DFT results

According to r2SCAN, Ta₃HfC₄ in I4/mmm has a formation energy per atom of -0.9 eV per atom.

At the PET-MAD-S 1.6 (machine-learned potential) level, GaBP₂ in R3m shows a bulk modulus of 112 GPa.

As measured, CoB (Pnma) has a volume of 7.86 Å³/atom (diffraction). According to PBE, CoB in Pm-3m has a V/N of 8 A^3/atom.

According to HSE06@PBE, Ca₃AsCl₃ in Pm-3m (lattice parameters set to Ca₃PCl₃ values) has a calculated lowest direct band-gap energy E_dir of 2.737 eV.

According to PBEsol, HfV₃N₄ in P4/mmm has a bulk modulus of 296 GPa.

According to HSE06@PBE, antifluorite Rb₂Se in Fm-3m (ε_biax = -1.5% in the (001) plane) has a calculated VBM–CBM gap of 2.7 eV.

According to SevenNet-l3i5 (machine-learned potential), shandite-type Ni₃Sn₂S₂ has a formation energy per atom of -0.4 eV per atom.

At the PET-OMat-S (machine-learned potential) level, Ti₂Li in P6₃/mmc shows a V/N of 16 A^3/atom.

At the PBEsol level, C14 SrMg₂ shows a density ρ of 2.477 g/cm³, an average nearest-neighbor distance of 3.321 Å and an average nearest-neighbor distance at the 16-coordinate Sr site of 3.776 Å.

According to PBEsol on HSE06 bands with spin–orbit coupling, rock-salt SrS in Fm-3m (+0.5% uniaxial strain along [001]) has a μn (directional avg., T = 300 K) of 55.07 cm²/(V s), a longitudinal electron mobility (parallel to stress, 300 K) of 55.63 cm²/(V s) and an electron mobility μe at 300 K averaged over directions normal to the stress axis of 54.78 cm²/(V s).

At the GW (G0W0@PBE) level, antifluorite Li2Se in Fm-3m shows a calculated VBM–CBM gap of 4.5 eV.

According to PBEsol, ZrHf2C3 in Immm (on the lattice of ZrTa2C3) has a DOS near EF (about ±0.2 eV) of 0.141 states/eV per atom.

In experiments on B (amorphous), the smallest direct gap is 1.38 eV (film, from spectral dependence of imaginary permittivity, optical constants). At the GW (G0W0@PBE) level, α-B in R-3m (ε_biax = -2.4% in the (10-10) plane) shows a calculated lowest direct band-gap energy E_dir of 2.228 eV.

At the r2SCAN level, TiPt₂Al in P4mm shows a formation energy per atom of -0.9 eV per atom.

According to PBE, HfMoCN in P3m1 has a calculated VBM–CBM gap of 0.0 eV.

At the PET-OMat-S (machine-learned potential) level, WMoIrPt in Pmm2 shows a lowest q = 0 optical phonon frequency ν_opt (minus sign if imaginary) of 98.36 1/cm.

According to r2SCAN, cubic Laves phase Rh₂La has an electron-phonon coupling strength λ of 0.323 and an electronic MFP λe (T = 300 K) of 6.673 nm.

In experiments on unstrained ZnSe (F-43m), the shear modulus is 29.1 GPa and the Young's modulus is 70.97 GPa. In experiments on unstrained ZnSe (zinc blende, F-43m), the Poisson's ratio is 0.28. At the PBEsol level, ZnSe (ε_biax = +2% in the (001) plane) shows a Voigt–Reuss–Hill shear modulus of 28.46 GPa, a Hill Young's modulus EH of 73.92 GPa, a total energy per atom referenced to zero strain of 3.632 meV/atom, an average in-plane stress (tensile positive) of 1.426 GPa and a ν (Hill average) of 0.299.

As measured, PtHg2 (P4/mmm) has a volume of 21.33 Å³/atom (diffraction). At the PBEsol level, PtHg2 in P4/mmm shows a V/N of 22 A^3/atom.

At the PBE level, rhombohedral perovskite KNbO₃ ([0001] axis strained uniaxially by -0.5%) shows a calculated VBM–CBM gap of 2.4 eV.

In experiments on NbSiAs (P4/nmm) at ambient pressure, the volume is 16.04 Å³/atom (diffraction). At the PBE level, NbSiAs in P4/nmm (pressurized to 6 GPa) shows a V/N of 16 A^3/atom.

As measured, Nb3Sb (Pm-3n) has a volume of 18.19 Å³/atom (diffraction). At the PBE level, Nb₃Sb in Pm-3n shows a V/N of 19 A^3/atom.

According to GW (G0W0@PBEsol), HT-LiCoO₂ (pressurized to 1.5 GPa) has a calculated lowest direct band-gap energy E_dir of 1.905 eV.

When Ni3S2 (R32) is measured, a = 5.741, c = 7.139 Å (heazlewoodite) and the density is 5.82 g/cm³ (heazlewoodite, measured specific gravity, natural mineral). At the PBEsol level, Ni3S2 in R32 shows a lattice parameter a of 5.638 Å, a c of 7.005 Å, a density ρ of 6.205 g/cm³ and an average nearest-neighbor distance of 2.218 Å.